Simulation summary

crystal & symmetry & system & functional & remark & result & expt. \\
\hline
tetragonal MnCaO$_2$ & P4/mmm & - & SCAN & not the ground state; doubtful: it includes the strain energy of another functional's geometry & ΔE$_f$ -2.6 eV atom⁻¹ & - \\
monoclinic CuGeF$_4$ & C2/c & at 6 GPa & HSE06 & - & highest spin magnetic moment among all atomic sites 0.824 Bohr magnetons & - \\
HgGeTe & P3m1 & - & r2SCAN+rVV10 & doubtful & cell length c 5.479 Å & - \\
Ba4SrPbN2Bi2 & Cmmm & - & HSE06 & - & calculated bandgap 0.5 eV & - \\
hexagonal TiHfGe & P-62m & -1% uniaxial strain along [11-20] & r2SCAN & - & mean strain normal to the load axis 0.290 % & - \\
tetragonal Fe$_3$Ta$_2$Zr & P4/mmm & spins ferromagnetic & LDA & - & net spin moment 0.3 μB/atom & - \\
BaCuSnF6 & C2 & - & r2SCAN & - & average distance from the Sn site to its 6 nearest neighbors 2.416 Å & - \\
hexagonal titanium diboride & - & +3.38% shear strain between [1-100] and [11-20] & HLE17 & - & electronic DOS in a window of about ±0.2 eV centered on the Fermi energy 0.149 states/eV per atom & - \\
rhombohedral W$_3$Ta$_5$ & R32 & +2% uniaxial strain along [0001] & OFR2 & - & calculated bandgap 0.0 eV & - \\
orthorhombic SnZnO$_2$ & Imma & - & rVV10 & - & volume 18 Å3/atom & - \\
monoclinic HgZnMg$_2$Se$_4$ & Cm & +1% uniaxial strain along [100] & DD-PBE0 & - & calculated E$_g$^dir 1.904 eV & - \\
monoclinic C$_6$H$_{14}$O$_5$ & C2 & at 3 GPa & HSE06+D3 & - & calculated E$_g$^dir 7.978 eV; hole effective mass (harmonic mean over directions) 1.844 m0 & - \\
orthorhombic InZr$_4$Lu & Cmmm & - & PET-MAD-S 1.6 (machine-learned potential) & - & minimum optical phonon frequency ω$_{min}$ at the Γ point (imaginary modes negative) 79.13 cm⁻¹ & - \\
rhombohedral Sn$_3$HfS$_7$Se & R3m & -0.8% biaxial strain in the (0001) plane & r2SCAN & - & effective mass of electrons 0.41 m0 & - \\
tetragonal Ag$_2$EuSi$_2$ & I4/mmm & -0.8% biaxial strain in the (110) plane & PBEsol & - & volume 18 Å3/atom & unstrained Ag2EuSi2 (I4/mmm): volume 19.48 Å³/atom (diffraction) \\
AgCd & Pm-3m & +0.75% biaxial strain in the (001) plane & PET-OMat-S (machine-learned potential) & - & volume 20 Å3/atom & unstrained AgCd (Pm-3m): volume 18.46 Å³/atom (diffraction) \\